DFT results

| Compound | Space group | Case | Method | Remark | Result | measured |
|---|---|---|---|---|---|---|
| ordered Ga0.75Al0.25P | P3m1 | - | PET-OMAD-S (machine-learned potential) | - | average κ_L at room temperature 48.84 W/m-K; lattice contribution to the thermal conductivity normal to the c axis at room temperature 54.15 W/m-K; c-axis component of the lattice thermal conductivity tensor at room temperature 38.24 W/m-K; average κ_L at room temperature (isotopically pure) 50.49 W/m-K | - |
| Ga3AlPAs3 | R3m | at 6 GPa | hybrid DFT (HSE06) | without LO-TO splitting | highest Γ-point phonon frequency 416 cm-1 | - |
| Ag2HfCl6 | P-31m | - | rVV10 | - | elastic stiffness c44 2.68 GPa; isotropic Poisson ratio (VRH) 0.374 | - |
| CoAlF5 | Immm | - | MACE-MPA-0 (machine-learned potential) | without LO-TO splitting | highest Γ-point phonon frequency 693 cm-1 | - |
| Cd2MgS2Te | I-4m2 | - | DFT (r2SCAN) | - | ΔE_f -0.98 eV atom⁻¹ | - |
| Sn3Ge8C | P3m1 | - | GFN1-xTB (tight binding) | without LO-TO splitting | highest Γ-point phonon frequency 577 cm-1 | - |
| GdAuSTe | R-3m | - | MS-B86bl | - | net magnetization 1.75 μ_B/atom | - |
| HfMo2VC4 | P4/mmm | - | DFT (PBEsol) | - | ΔE_f -0.30 eV atom⁻¹ | - |
| AgZn2I5 | P1 | at p = 4.5 GPa | DFT (PBEsol) | - | calculated band-gap energy 1.90 eV | - |
| Na2PbSnCl6 | R3 | - | hybrid DFT (HSE06) | - | density 3.272 g/cm³; avg. NN distance r_NN 2.730 Å; a 7.335 Å; c-axis lattice parameter 19.10 Å; mean Pb-site bond distance (CN = 6) 2.943 Å | - |
| B2NP | P-4m2 | -1% equibiaxial strain in (001) | DFT (r2SCAN) | - | V/N 8.6 A^3/atom | - |
| RbCdInBr6 | P312 | - | hybrid DFT (HSE06) | - | V/N 37.6 A^3/atom | - |
| Sr4SSe3 | Cmmm | on the lattice of Ba4SSe3 | DFT (r2SCAN) | - | avg. NN distance r_NN 3.279 Å; mean Sr-site bond distance (CN = 6) 3.296 Å | - |
| CaZrCl6 | Fm-3m | - | hybrid DFT (HSE06) | - | calculated E_g (direct) 4.560 eV | - |
| Sc3AlGeO8 | Cm | - | MACE-MPA-0+D3(BJ) (machine-learned potential) | - | Debye temperature from elastic constants 524.8 K | - |
| Mn3Si | Pm-3n | - | TM | doubtful | V/N 10.7 A^3/atom | Mn3Si (Fm-3m): volume = 11.67 Å³/atom (diffraction) |
| LuCoC2 | Amm2 | [001]–[010] shear strain: +0.75% | DFT (r2SCAN) | - | minimum optical phonon frequency ω_min at the Γ point (imaginary modes negative) 171.9 cm-1 | - |
| Bi2Se5 | C2/m | - | rVV10 | - | calculated band-gap energy 0.00 eV | - |
| CsClF6 | R-3 | - | optB88-vdW | - | V/N 16.7 A^3/atom | - |
| α-PbO2-type TiO2 | - | ε = +2.4% along [010], all other strain components zero | DFT (PBEsol) | - | static dielectric constant ε_0 76.4 | unstrained TiO2 (rutile, P42/mnm): static permittivity = 173 (single crystal, along the principal crystal axis) |
| SrMoS4 | I4_1/a | - | DFT (r2SCAN) | - | m_e* 0.91 m0 | - |
| Pd3Al | R-3m | - | TM | - | electronic DOS in a window of about ±0.4 eV centered on the Fermi energy 0.732 states/eV per atom | - |
| MoNi3 | Pmmm | - | DFT (r2SCAN) | - | density 9.682 g/cm³; avg. NN distance r_NN 2.464 Å; a 2.578 Å; unit-cell edge length b 3.610 Å; c-axis lattice parameter 5.013 Å; mean Ni-site bond distance (CN = 12) 2.541 Å | - |
| MgHg3RhNi | C2/m | at p = 4 GPa | r2SCAN+rVV10 | - | V/N 18.9 A^3/atom | - |
| Rb2GaScO4 | P2/m | - | hybrid DFT (HSE06) | - | m_e* 0.35 m0 | - |
| LaGa2 | I4_1/amd | - | DFT (r2SCAN) | - | product of resistivity and electron mean free path along the c direction 16.98 10⁻¹⁶ Ω m² | - |
| half-Heusler TaPtGa | - | - | DD-RSH-CAM | - | calculated band-gap energy 1.16 eV | - |
| KTaO3 | Pm-3m | ε_[001] = +2.4%, uniaxial | hybrid DFT (HSE06) | - | calculated E_g (direct) 4.143 eV | unstrained KTaO3 (Pm-3m): smallest direct gap = 4.15 eV (295 K, spectroscopic ellipsometry) |
| Zr4AlSiN2 | P-6m2 | - | hybrid DFT (HSE06) | - | electronic DOS in a window of about ±0.2 eV centered on the Fermi energy 0.322 states/eV per atom | - |
| Ta2W2Ru | I4/mmm | - | DFT (r2SCAN) | without LO-TO splitting | highest Γ-point phonon frequency 207 cm-1 | - |
| ZnScSe2 | R-3m | - | SCAN | - | electronic DOS in a window of about ±0.2 eV centered on the Fermi energy 0.530 states/eV per atom; average Fermi velocity 3.270 10⁵ m/s | - |
| Al3Ni2 | Immm | -2% equibiaxial strain in (100) | r2SCAN+rVV10 | - | V/N 12.7 A^3/atom | - |